Crystal & Symmetry & Case & Method & Remark & Result & experiment \\
\hline
ordered Sn$_{0.25}$Si$_{0.125}$Ge$_{0.625}$ & P-42m & - & PBE+SOC & - & DOS within ~0.4 eV of E$_{F}$ 0.061 states/eV per atom & - \\
ordered Ba$_{0.5}$Sr$_{0.5}$Zr$_{0.5}$Ti$_{0.5}$O$_{3}$ & F-43m & - & PBE+U & - & polycrystalline shear modulus in the Voigt-Reuss-Hill approximation 95.14 GPa; Young's modulus (Voigt–Reuss–Hill average) 237.8 GPa; maximum zone-centre vibrational frequency of the computational cell 780.7 cm-1; Poisson's ratio (Voigt–Reuss–Hill average) 0.250; speed of sound (longitudinal, polycrystalline) 7.151 km/s; transverse acoustic velocity v$_{T}$ in polycrystalline form 4.130 km/s & - \\
ordered Ga$_{0.6}$Al$_{0.4}$As & Cm & C incorporated on the As sublattice ($\mathrm{C_{As}}$) (site 5 of 5), 1 in 15 & PBEsol & - & lattice constant a 13.12 angstrom; b lattice parameter 3.944 angstrom; unit cell dimension c 9.677 angstrom; average distance from the dopant site to its 4 nearest neighbors 2.004 angstrom; relative change in volume per atom -4.297 % & - \\
Mo$_{2}$W$_{2}$Nb & I4mm & - & PET-MAD-S 1.6 (machine-learned potential) & - & polycrystalline shear modulus in the Voigt-Reuss-Hill approximation 87.50 GPa; Young's modulus (Voigt–Reuss–Hill average) 228.5 GPa; elastic constant C$_{11}$ 330.4 GPa; elastic constant C$_{12}$ 130.1 GPa; elastic constant C$_{13}$ 130.2 GPa; elastic constant C$_{33}$ 319.6 GPa & - \\
wurtzite cadmium oxide & P6$_{3}$mc & In incorporated on the Cd sublattice ($\mathrm{In_{Cd}}$), under -1% of biaxial strain in the (0001) plane, 1 in 18 & PBEsol & doubtful & unit cell dimension c 5.787 angstrom & - \\
(11-20) wurtzite magnesium telluride surface & P6$_{3}$mc & 20.5 Å film & PBE+D3(BJ) & - & E$_{vac}$ − E$_{CBM}$ 3.24 eV & - \\
boron nitride & P-6m2 & - & vdW-DF-cx & - & V/N 8.7 Å3/atom & BN (F-43m): volume = 5.91 Å³/atom (diffraction) \\
Ca2SiCO6 & R32 & - & PBE+D3 & - & calculated energy band gap 3.87 eV & - \\
Si2CGe & Pmn21 & - & PBEsol & - & DOS within ~0.4 eV of E$_{F}$ 0.142 states/eV per atom & - \\
Ga4AlB3N8 & Pmm2 & Si substituting for Ga (site 2 of 3), 1 in 8 & PBE & - & substitutional energy 0.18 eV & - \\
Al$_{9}$Fe$_{2}$Ba & P6/mmm & Ga incorporated on the Fe sublattice ($\mathrm{Ga_{Fe}}$), 1 in 4 & PBEsol & - & DOS within ~0.4 eV of E$_{F}$ 0.307 states/eV per atom & - \\
CuInSe2 & P-4m2 & - & PBEsol & - & calculated energy band gap 0.00 eV & CuInSe2 (phase not stated): band gap = 1.03 eV (single crystal, band-to-band emission peak, p-type, photoluminescence) \\